Simulation summary

crystal	symmetry	case	functional	remark	result	observed
tetragonal Tl2MoOF5(100)	I4mm, No. 107	-	r2SCAN+rVV10	the crystal distorts in a learned potential	semi-local DFT electron affinity (EA) 3.86 eV; E_vac − E_VBM (semilocal DFT) 5.37 eV	-
hexagonal TiAs	P6_3/mmc, No. 194	interstitial helium	r²SCAN	-	total magnetic moment of the cell with one extra He atom relative to the pristine cell 0.00 μ_B	-
ilmenite-type MnSnO3	R-3	-	r²SCAN	-	average volume per atom 12.0 Å3/atom	volume = 12.02 Å³/atom (diffraction)
monoclinic K3Ho(PO4)2	P2_1/m, No. 11	-	r²SCAN	-	elongation of the Wulff polyhedron 1.15; ECS flatness 1.45; Wulff area fraction of the main facet family 44 %; surface energy weighted by Wulff facet area fractions 0.53 J m⁻²; E_f of a 5 nm nanoparticle -2.771 eV per atom; sphericity Ψ of the equilibrium particle shape 0.852	-
orthorhombic Pd2SnBi	Pmmn, No. 59	-	r2SCAN+rVV10	-	shear modulus G 26 GPa; modulus of elasticity 73 GPa	-
trigonal ZrP2O6F2	P-3m1, No. 164	-	HSE06	-	calculated electronic band gap 6.02 eV	-
monoclinic SnSe3	P2_1/m, No. 11	-	r2SCAN+rVV10	-	calculated electronic band gap 0.16 eV	-
orthorhombic Ac2MnO5	Pnma, No. 62	-	r2SCAN+rVV10	-	bulk modulus 137 GPa	-
tetragonal KAu4Sn2	I-4c2, No. 120	-	r²SCAN	-	enthalpy of formation -0.23 eV per atom	-
tetragonal YMnB(001)	P4/nmm, No. 129	-	r²SCAN	-	vacuum work function 3.60 eV	-
cubic Ca4Sb2Te(211)	Fd-3m, No. 227	-	r2SCAN+rVV10	-	surface energy 0.72 J m⁻²	-
trigonal Zn35VO36	P3m1, No. 156	-	HSE06	-	calculated electronic band gap 0.00 eV	-
tetragonal Zr4TaAl3(411)	I4/mcm, No. 140	-	PBEsol	-	vacuum work function 3.96 eV	-
orthorhombic ErAsSe	Pnma, No. 62	-	r2SCAN+rVV10	-	average volume per atom 21.4 Å3/atom	-
tetragonal Zr2Si	I4/mcm, No. 140	-	r2SCAN, for its lowest face	-	E_surf 2.07 J m⁻²; Φ 4.00 eV	-
orthorhombic DyAlO3	-	-	r2SCAN+rVV10	-	ρ_calc 7.83 g/cm3; energy relative to competing phases -26 meV/atom	density = 7.702 g/cm³ (perovskite, from unit-cell volume)
trigonal Ba2PtSn6	P-3m1, No. 164	-	r2SCAN+rVV10	-	average volume per atom 28.3 Å3/atom	-
GdCd2Sn	P4/mmm	-	r²SCAN	-	calculated electronic band gap 0.00 eV	-
FeSi-type OsSi	-	-	HSE06	-	calculated lowest direct bandgap 1.19 eV; calculated band gap with SOC 0.76 eV	band gap = 0.34 eV (cubic)
orthorhombic AgInTeSe	I2_12_12_1, No. 24	neutral tellurium vacancy, Te-rich	r2SCAN+rVV10	-	E_f 1.93 eV	-
β-HfNBr	R-3m, No. 166	-	HSE06	-	calculated electronic band gap 2.78 eV	-
DyCuIn5	P4/mmm	-	LDA	4f moments left out	total magnetic moment per atom 0.00 μB/atom	-
InNbS2	P-6m2	-	r²SCAN	-	average volume per atom 20.8 Å3/atom	-
C49 HfSi2	-	compare: mixture	LDA against the same mixture relaxed again	-	E(compound) − E(competing-phase mixture) in DFT-LDA -66 meV/atom	-